K2HfH6 in P-62m, +0.5% biaxial strain in the (0001) plane
functional: PET-MAD-S 1.6 (machine-learned potential)
mean atomic volume: 12.4 Å³ per atom

orthorhombic Sc3Zr in Pmm2
functional: r2SCAN meta-GGA
mean atomic volume: 24.3 Å³ per atom

orthorhombic Sc4Se3SCl4 in Fmm2, biaxially strained by -2% in the (001) plane
functional: SevenNet-l3i5+D3(BJ) (machine-learned potential)
mean atomic volume: 23.1 Å³ per atom

hexagonal HfPdGa in P-6m2
functional: r²SCAN+SOC
mean atomic volume: 17.0 Å³ per atom
lab value: HfPdGa (P-62c): volume = 16.99 Å³/atom (293 K, diffraction)

TaNbCo6 in Fm-3m, +2% biaxial strain in the (110) plane
functional: PET-OMat-S (machine-learned potential)
mean atomic volume: 12.4 Å³ per atom

triclinic In4AlBi2Sb3 in P1
functional: GGA-PBEsol
mean atomic volume: 34.6 Å³ per atom

trigonal GaAl2P3 in P3m1, biaxially strained by -2.4% in the (0001) plane
functional: PET-MAD-S 1.6+D3(BJ) (machine-learned potential)
mean atomic volume: 19.4 Å³ per atom

tetragonal NbW5Ta2 in I4/mmm
functional: HSE06 hybrid DFT
mean atomic volume: 16.4 Å³ per atom

monoclinic Hg3NBr3 in Pm
functional: AM05
mean atomic volume: 25.9 Å³ per atom

Ti2GaN in P63/mmc
functional: r2SCAN meta-GGA
mean atomic volume: 12.9 Å³ per atom

tetragonal Ti8CuRuRh2 in I4/mmm
functional: r²SCAN+SOC
mean atomic volume: 15.2 Å³ per atom

tetragonal CaTi2Ir2 in I4/mmm
functional: GGA-PBEsol
mean atomic volume: 19.0 Å³ per atom

orthorhombic ordered Sr0.5Ca0.5Mg2SiSn in Amm2
functional: PET-MAD-S 1.6 (machine-learned potential)
mean atomic volume: 24.5 Å³ per atom

monoclinic CoFe4 in C2/m
functional: GGA-PBEsol
remark: doubtful
mean atomic volume: 10.1 Å³ per atom

orthorhombic ordered AlP0.6As0.4 in Imm2
functional: r²SCAN+D3(BJ)
mean atomic volume: 21.1 Å³ per atom

tetragonal HfZrN2O in I4mm, at 6 GPa
functional: GGA-PBEsol
mean atomic volume: 16.7 Å³ per atom